* Sr3La4O9 in R32, on the lattice of Ba3La4O9: r²SCAN0 calculated band gap 5.4 eV
* AlN in Fm-3m, -1.5% biaxial strain in the (111) plane: HSE06+BSE refractive index at 589 nm including excitonic effects 2.354 [expt.: unstrained AlN (P63mc): refractive index = 2.154 (at 589 nm)]
* tetragonal SrLiO$_2$ in P4/mmm, in the SrAgO$_2$ lattice: HSE06 density of states within about 0.2 eV of the Fermi energy 0.803 states/eV per atom, mean Fermi speed 2.625 10⁵ m/s
* BaMgOPo in P63mc, +2% biaxial strain in the (0001) plane: HSE06 strain along the (0001) plane normal -1.359 %
* hexagonal LiGeN in P6$_3$mc: SevenNet-l3i5 (machine-learned potential) E$_{form}$ -0.3 eV/atom
* tetragonal MgLa$_2$Al$_7$ in P-4m2: LDA volume 21 A^3/atom
* La3GaO in P4/mmm: HSE06 frequency of the lowest Γ-point optical mode (negative values denote imaginary frequencies) 70.78 1/cm
* orthorhombic Sn$_3$GeSi$_2$ in Imm2: LDA volume 26 A^3/atom
* trigonal CaMn$_2$O$_8$ in P-3m1: r²SCAN+rVV10 E$_{form}$ -1.6 eV/atom
* orthorhombic HfNb$_2$TaC$_4$ in Pmm2: PBEsol (remark: without LO-TO splitting) ω$_{max}$(Γ) 661 1/cm
* orthorhombic ordered In$_{0.8}$Al$_{0.2}$P$_{0.2}$As$_{0.8}$ in Imm2: PBEsol transverse wave speed c$_T$ in a polycrystalline solid 2.414 km/s, Debye temperature Θ$_D$ from the average sound velocity 269.1 K
* tetragonal lithium sodium sulfate (NaLiSO$_4$) in I-4: PBEsol volume 14 A^3/atom [expt.: NaLiSO4 (P31c): volume = 11.83 Å³/atom (296 K, diffraction)]